DFT results

| Crystal | Symmetry | Case | Theory | Average volume per atom [Å³/atom] | experimental value |
|---|---|---|---|---|---|
| hexagonal PuIr3B2 | P6/mmm | - | r2SCAN meta-GGA | 13.5 | - |
| hexagonal YRu3Si2 | P6/mmm | -1% (10-10) biaxial strain | DFT (PBEsol) | 15.6 | - |
| orthorhombic ordered Co2VSi1.5Ge0.5 | Amm2 | - | HSE06 hybrid DFT | 12.9 | - |
| NbRu4Al | F-43m | - | MS-PBEl | 15.1 | - |
| Cd3Zn5S6Te2 | P3m1 | -0.8% biaxial strain in the (0001) plane | SevenNet-0+D3(BJ) (machine-learned potential) | 23.4 | - |
| tetragonal Cd4Bi2O | I4/mmm | - | r2SCAN meta-GGA | 24.0 | - |
| rutile tungsten dioxide | P42/mnm | under 4.5 GPa | SCAN | 10.8 | WO2 (P21/c) at ambient pressure: volume 11.09 Å³/atom (diffraction) |
| monoclinic SrMg4O5 | C2/m | +3% (001) biaxial strain | r2SCAN meta-GGA | 11.4 | - |
| cubic CrIr7 | Fm-3m | +3% (111) biaxial strain | DFT (PBEsol) | 14.5 | - |
| trigonal ordered Cd0.125Hg0.375Zn0.5Se | P3m1 | - | HSE06 hybrid DFT | 26.2 | - |
| orthorhombic ordered PbSnS1.5Te0.5 | Pmm2 | -1.2% [100] uniaxial strain | BEEF-vdW | 29.4 | - |
| tetragonal ordered Cs0.5Rb0.5CaSb | P4mm | - | r2SCAN meta-GGA | 42.7 | - |
| monoclinic Re3WTe2S2Se4 | Pm | - | r2SCAN+rVV10 | 21.6 | - |
| orthorhombic CoPt2Cu3 | Pmmm | +1.5% (001) biaxial strain | DFT-LDA | 12.4 | - |
| monoclinic PNO2F6 | C2/m | -2% (001) biaxial strain | BLYP+D3(BJ) | 10.9 | - |
| orthorhombic Ni3Fe | Pmmn | -2% (001) biaxial strain | DFT (PBEsol) | 10.3 | unstrained Ni3Fe (Pm-3m): volume 11.14 Å³/atom (diffraction) |
| tetragonal La5Ga2Sn | I4/mcm | - | PET-OMat-S (machine-learned potential) | 31.0 | - |
| trigonal YGeTaO6 | P312 | - | SevenNet-l3i5 (machine-learned potential) | 12.5 | - |
| orthorhombic TiTaRe3 | Fmm2 | -2.4% (001) biaxial strain | r2SCAN meta-GGA | 15.0 | - |
| Lu2Sn2O7 | Fd-3m | at 4 GPa | DFT (PBEsol) | 12.2 | - |
| La4CoPdN4 | Cmmm | - | DFT (PBEsol) | 17.0 | - |
| monoclinic C6H4Br2O2S | Pc | -1% (001) biaxial strain | r2SCAN+D3(BJ) | 13.3 | - |
| orthorhombic TiOsPb | Cmcm | - | DFT (PBEsol) | 17.3 | - |
| orthorhombic ordered In0.6Ga0.4As0.2Sb0.8 | Imm2 | - | SevenNet-0 (machine-learned potential) | 32.5 | - |